Benchmark for cryolite-type Na3DyCl6

Volume
- calculated, DFT (PBE): 26.32 Å³/atom
- expt.: 25.48 Å³/atom (293 K, diffraction)